Formula; Symmetry; Theory; Volume [Å³/atom]; lab value
V2K3Br2F5; I4/mmm; r²SCAN+U; 18; -
ZnIrCoNb; F-43m; r2SCAN; 14; -
Sc4PtGaO; Cmcm; r2SCAN; 18; -
ZrRb3Se3; C2/m; r²SCAN+rVV10; 37; -
Zn3Ag2Ba2; C2/m; r2SCAN; 27; -
C10H15NO3; P2_1; r²SCAN+rVV10; 8; -
Al2Cu3Ca2; C2/m; r2SCAN; 20; -
Sn3GaIr2Sr2; Cm; r2SCAN; 24; -
Pt5Ge; P-1; r2SCAN; 15; -
Co2VTa; P4/mmm; r2SCAN; 13; -
Sc2OBr2; C2/m; r²SCAN+rVV10; 22; -
PaLi5Se5; C2/m; r2SCAN; 23; -
La2Mg2Sb2N; I4/mmm; r2SCAN; 24; -
YAg5; C2/m; r2SCAN; 19; -
NbIBrCl2; Immm; r²SCAN+rVV10; 29; -
CsSbF6; R-3m; r2SCAN; 19; CsSbF6 (R-3): volume = 18.62 Å³/atom (diffraction)
Li3Np3RuS8; R-3m; r2SCAN; 21; -
AuCuTi4N2; P-6m2; r2SCAN; 13; -
Pt2Ca3Ge3; Cmcm; r2SCAN; 21; -
Na2AgBr2Cl; I4/mmm; r²SCAN+rVV10; 24; -
Sn2RuNiTa2; I-42d; r2SCAN; 19; -
MgMnIrO6; P-31c; r²SCAN+U; 10; -
Cu3Na2RbP2; R-3m; r2SCAN; 20; -
Rb3Sc3TiS8; R-3m; r²SCAN+rVV10; 25; -